Computed values

Q: What does PBE+D3 give for a (010)-oriented surface of Sr2PbO4-type Cd2SnO4 (slab thickness = 10.0 Å)?
A: The EA is 5.23 eV.

Q: What does GGA-PBE give for a (001)-oriented surface of molybdenum chromium germanide MoCr2Ge6 (C222, #21) (slab thickness = 13.4 Å) (remark: doubtful)?
A: The mean distance to the closest neighbouring atom is 2.511 Å, the distance between the top and bottom atomic planes of the slab is 11.47 Å and the minimum interatomic distance is 2.393 Å.

Q: What does GGA-PBE give for a (100)-oriented surface of PdAu3 intermetallic (C2/m, #12) (slab thickness = 9.4 Å)?
A: The vacuum work function is 5.20 eV.

Q: What does HSE give for a two-dimensional structure of Na2ReIBr5?
A: The calculated VBM–CBM gap is 2.74 eV.

Task: estimate the GGA-PBE result for the tantalum tungsten molybdenum silicide Ta2WMoSi8 (Cmm2, #35).
Answer: lattice parameter a 4.616 Å, b-axis lattice constant 8.034 Å, length of lattice vector c 9.209 Å, density 8.425 g/cm³, mean distance to the closest neighbouring atom 2.647 Å and minimum interatomic distance 2.628 Å

Q: What does PW91 give for the iron hafnium manganese oxide Fe4HfMnO8 (F-43m, #216) (remark: not the ground state)?
A: The electronic density of states near the Fermi level (within about 0.4 eV) is 0.773 states/eV per atom, the spin polarization near the Fermi level is -38.91 % and the highest spin magnetic moment among all atomic sites is 4.050 μ_B.

Q: What does PBE+D3(BJ) give for Al2SeS (P-6m2)?
A: The lattice parameter a is 3.637 Å and the length of lattice vector c is 16.04 Å.

Q: What does r²SCAN give for a neutral Ta-on-Ag antisite (next to 4 Ag, 6 Al, 2 Ta and 2 Ti) in TiTaAg3Al3 (Pmm2) (32-atom cell, from the pure elements) (remark: doubtful: it includes the strain energy of another functional's geometry)?
A: The E_f is -0.54 eV.

Task: estimate the LDA result for Ge2Ga2Te5 (P-3m1, #164).
Answer: electronic density of states near the Fermi level (within about 0.4 eV) 0.393 states/eV per atom

Task: estimate the GGA-PBEsol result for the tantalum niobium carbide TaNb5C6 (P-6, #174).
Answer: lattice parameter a 5.254 Å and length of lattice vector c 5.984 Å

Task: estimate the PBE+D3(BJ) result for a sheet of AuBr (P42/ncm) (5 layers).
Answer: cleavage energy Ecl 0.31 J/m^2

Task: estimate the r²SCAN result for Al8P3As2Sb3 (Pm, #6).
Answer: average volume per atom 24.2 Å³/atom

Task: estimate the LDA result for the neutral C interstitial in molybdenum thallium telluride Mo3TlTe3 (P63/m, #176) (28 atoms per supercell, pure elements as reference) (remark: doubtful: it includes the strain energy of another functional's geometry).
Answer: E_f 2.11 eV

Task: estimate the PBE0@PBE result for the sodium yttrium sulfide NaYS2 (R-3m, #166).
Answer: calculated VBM–CBM gap 4.02 eV
Experimentally, NaYS2 (R-3m) has a band gap of 4.01 eV (doped, band edge in photoluminescence excitation).

Task: estimate the MACE-MPA-0 (machine-learned potential) result for the copper indium aluminum oxide Cu3In2AlO6 (C2/m, #12).
Answer: enthalpy of formation -1.56 eV/atom

Q: What does HSE give for the (010) surface of BiSc2N3 (Immm) (9.6 Å film)?
A: The calculated lowest direct band-gap energy E_dir is 2.619 eV.